Calculated properties

Compound & Space group & Case & Functional & Remark & Result & measured \\
\hline
TaNbPd$_{2}$ & P4/mmm & - & DFT-PBEsol & - & heat of formation -0.33 eV atom⁻¹ & - \\
W2Ta2Si7Ge & I4mm & - & DFT-r2SCAN & - & mass density 9.790 g/cm^3; nearest-neighbor distance averaged over all atoms 2.627 Å; a 4.595 Å; length of lattice vector c 16.05 Å; Ta-site bond length averaged over the 10 nearest neighbours 2.683 Å & - \\
ReB2-type RuB$_{2}$ & - & - & optB88-vdW & - & cell volume per atom 9.1 A^3/atom & RuB2 (Pmmn): volume 8.97 Å³/atom (diffraction) \\
MgZr$_{3}$Pt$_{2}$AuAl$_{2}$ & Amm2 & - & DFT (LDA) & - & D(E) averaged from about 0.2 eV below to about 0.2 eV above E$_{F}$ 0.412 states/eV per atom & - \\
YZn2 & P-62m & - & DFT-HSE06 & - & cell volume per atom 20.3 A^3/atom & - \\
Y$_{2}$SiSe & P4/mmm & - & DFT-PBEsol & without LO-TO splitting & highest-frequency Γ mode without LO–TO splitting 286 1/cm & - \\
PF$_{3}$ & Ama2 & at 0.5 GPa & HSE06+D3(BJ) & - & calculated direct gap E$_{g}$,dir 7.437 eV & - \\
TiNb$_{2}$C$_{2}$ & Immm & - & MS1 & - & cell volume per atom 12.9 A^3/atom & - \\
Ga$_{4}$Al$_{2}$P$_{5}$Sb & P3m1 & lattice parameters set to Ga$_{4}$Al$_{2}$As$_{5}$Sb values & DFT-HSE06 & - & calculated electronic band gap 0.36 eV & - \\
Ag1 Bi2 In2 Pd1 & F222, orthorhombic & - & DFT-r2SCAN & - & heat of formation -0.08 eV atom⁻¹ & - \\
CuGaS$_{2}$ & R$\bar{3}$m & - & LDA+U & - & cell volume per atom 18.4 A^3/atom & CuGaS2 (I-42d): volume 18.72 Å³/atom (diffraction) \\
CsGaS$_{2}$ & C2 & - & DD-PBE0 & - & calculated electronic band gap 5.30 eV & - \\
orthorhombic-II HfO$_{2}$ & - & uniaxial ε_[010] = -3%, ε$_{⊥}$ = 0 & DFT-PBEsol & - & lowest zone-center optical phonon frequency (negative if imaginary) 94.41 1/cm; direction-averaged optical dielectric constant 5.780; n$_{∞}$ (orientational average) 2.404 & unstrained HfO2 (phase not stated): electronic permittivity 4 (refractive index squared), refractive index 2.08 (at 480 nm) \\
Sr$_{3}$CaSe$_{8}$ & P2 & [001] axis strained uniaxially by +0.8% & DFT-PBEsol & without LO-TO splitting & highest-frequency Γ mode without LO–TO splitting 231 1/cm & - \\
CaPd$_{2}$Sb & R$\bar{3}$m & - & revTPSS & - & D(E) averaged from about 0.2 eV below to about 0.2 eV above E$_{F}$ 0.427 states/eV per atom; mean Fermi speed 6.406 10⁵ m/s & - \\
Sb$_{4}$S$_{5}$ & P2$_{1}$ & - & vdW-DF-C09 & doubtful & electron effective mass m* 1.21 m_0 & - \\